## SrCaAuSb (F-43m, cubic)
GW (G₀W₀@HSE06) results
computed band-gap energy: 0.8 eV

## WRu<sub>2</sub>Ni (P4/mmm, tetragonal), uniaxial strain ε = -2% along [001]
r²SCAN results
average volume per atom: 13 A^3/atom

## LiAgAl<sub>2</sub>TeSe<sub>3</sub> (Cm, monoclinic)
LDA results
remark: doubtful: it includes the strain energy of another functional's geometry
E<sub>f</sub>: -0.7 eV atom⁻¹

## SrNiAuCd (R3m), +4.5% biaxial strain in the (11-20) plane, other dimensions held
SevenNet-l3i5 (machine-learned potential) results
minimum optical phonon frequency ω<sub>min</sub> at the Γ point (imaginary modes negative): 56.76 cm-1

## AgZrSe<sub>2</sub> (P-3m1, trigonal)
PET-MAD-S 1.6 (machine-learned potential) results
K<sub>0</sub>: 75 GPa

## Sc<sub>4</sub>Ir<sub>2</sub>Pt (R-3m, rhombohedral)
r²SCAN results
density of states within about 0.2 eV of the Fermi energy: 0.510 states/eV per atom

## ZrAuZnSn (Pmmm, orthorhombic)
MS1 results
E<sub>f</sub>: -0.5 eV atom⁻¹

## Ga<sub>4</sub>NP<sub>3</sub> (Amm2, orthorhombic)
r²SCAN results
E<sub>f</sub>: -0.4 eV atom⁻¹

## Cs2SbOF5 (I4mm)
AM05 results
remark: doubtful
direction-averaged hole mass m<sub>h</sub> (harmonic mean): 3.357 m_e

## NbPt<sub>6</sub>Ga (P4/mmm, tetragonal)
HSE results
computed band-gap energy: 0.0 eV

## In<sub>5</sub>Ga<sub>2</sub>As<sub>3</sub>Sb<sub>4</sub> (R3m, rhombohedral)
GGA-PBEsol results
average volume per atom: 30 A^3/atom

## W2Cr3Fe (Amm2), on the lattice of W2Cr3Mo
r2SCAN+rVV10 results
computed band-gap energy: 0.0 eV

## SrPbF<sub>6</sub> (strontium hexafluoroplumbate) (Fm-3m, cubic)
GGA-PBEsol results
remark: without LO-TO splitting
ω<sub>max</sub>(Γ): 549 cm-1

## InSiS<sub>3</sub> (P-31m, trigonal)
r2SCAN+D3(BJ) results
CBM effective mass: 0.23 m_e

## A15 trichromium silicide, (110) biaxial strain, ε = -2.4%
GGA-PBEsol results
average volume per atom: 11 A^3/atom
observed: unstrained Cr3Si (Pm-3n): volume = 11.81 Å³/atom (diffraction)

## IrRhCdPb (F-43m, cubic)
GGA-PBEsol results
minimum optical phonon frequency ω<sub>min</sub> at the Γ point (imaginary modes negative): 107.6 cm-1

## Pd<sub>3</sub>Cu<sub>5</sub> (Cmmm, orthorhombic), +2.4% uniaxial deformation along [001], cell otherwise fixed
LDA results
density of states within about 0.2 eV of the Fermi energy: 0.414 states/eV per atom

## BaBi2O6 (P-31m)
MN12-L results
CBM effective mass: 0.40 m_e

## CdHfO<sub>3</sub> (cadmium hafnate) (R-3, rhombohedral), in the CaHfO<sub>3</sub> lattice
r2SCAN+D3(BJ)-ATM results
computed lowest direct bandgap: 3.548 eV

## MgO<sub>2</sub> (magnesium peroxide) (Pa-3, cubic), (001) biaxial strain, ε = -3%
PET-OMat-S (machine-learned potential) results
Tr(κ<sub>L</sub>)/3 at 300 K: 31.64 W/m-K
isotopically pure lattice thermal conductivity κ<sub>pure</sub> at 300 K, averaged over x, y and z: 33.12 W/m-K

## HgHfF6 (R-3)
r²SCAN results
remark: doubtful: it relaxed to a cell whose proportions differ from the given one's by over 8%
static dielectric constant ε<sub>0</sub>: 9

## Zr<sub>3</sub>TeSe<sub>5</sub> (P31m, trigonal)
r2SCAN+D3(BJ) results
remark: without LO-TO splitting
ω<sub>max</sub>(Γ): 247 cm-1

## CaAgCdSi<sub>2</sub> (I-4m2, tetragonal)
HSE results
K<sub>0</sub>: 70 GPa

## 1T-niobium diselenide
GFN1-xTB (tight binding) results
average volume per atom: 17 A^3/atom
observed: NbSe2 (P-6m2): volume = 22.24 Å³/atom (diffraction)

## ordered FrMg<sub>0.5</sub>Zn<sub>0.5</sub>I<sub>3</sub> (P-3m1, trigonal)
r²SCAN results
E<sub>f</sub>: -1.4 eV atom⁻¹

## SrAg2SiSTe3 (Cm), on the lattice of BaAg2SiSTe3
r2SCAN+rVV10 results
computed band-gap energy: 0.9 eV

## TiSnS<sub>3</sub>Se (Pm, monoclinic), at 2 GPa
rVV10 results
minimum optical phonon frequency ω<sub>min</sub> at the Γ point (imaginary modes negative): -50.21 cm-1

## rock salt gallium nitride
DSH results
computed band-gap energy: 2.2 eV
observed: GaN (P63mc): band gap = 3.42 eV (direct)

## ordered Mg<sub>0.2</sub>Cd<sub>0.8</sub>O (I-4, tetragonal), uniaxial strain ε = -0.75% along [001]
PBEsol0+SOC results
computed band-gap energy: 2.2 eV

## YLaAl<sub>4</sub> (F-43m, cubic)
HSE results
computed band-gap energy: 0.0 eV

## ZnInGaHfN<sub>4</sub> (Pm, monoclinic)
GGA-PBEsol results
remark: without LO-TO splitting
ω<sub>max</sub>(Γ): 710 cm-1

## BaCuBi (P-6m2, hexagonal)
AM05 results
E<sub>f</sub>: -0.5 eV atom⁻¹